| Crystal | Symmetry | Case | Functional | Remark | Average volume per atom [Å³/atom] | experiment |
|---|---|---|---|---|---|---|
| Ba1 Hf1 O6 Pb2 | No. 216 | - | DFT-PBEsol | - | 14.7 | - |
| Mo6 Nb1 Ti1 | No. 123 | - | DFT-PBEsol | - | 15.5 | - |
| I2 Mg1 O2 Sr2 | No. 12 | - | DFT-HSE06 | - | 25.3 | - |
| chromium gallium carbide MAX phase | - | - | DFT-HSE06 | - | 10.7 | - |
| Hf1 Li2 Rb2 Te4 | No. 12 | - | DFT-r2SCAN | - | 31.6 | - |
| Cd2 Ru1 Zn4 | No. 139 | - | MACE-MPA-0 (machine-learned potential) | - | 17.5 | - |
| alpha-Bi2SeO5 | - | +1.5% (010) biaxial strain | r2SCAN+D3(BJ) | - | 16.1 | unstrained Bi2SeO5 (Aem2): volume = 15.91 Å³/atom (293 K, diffraction) |
| CsLiZrF6 | P312 | - | DFT-HSE06 | - | 19.0 | - |
| Bi1 In2 Sb1 | No. 11 | +0.75% (100) biaxial strain | MACE-MPA-0 (machine-learned potential) | - | 31.6 | - |
| TiAgAl | P63/mmc | - | DFT-PBEsol | - | 16.2 | - |
| Al2 S1 Se2 | No. 9 | - | optB88-vdW | - | 24.6 | - |
| HfMn2Zn3 | P4/mmm | - | DFT-HSE06 | not the ground state | 16.5 | - |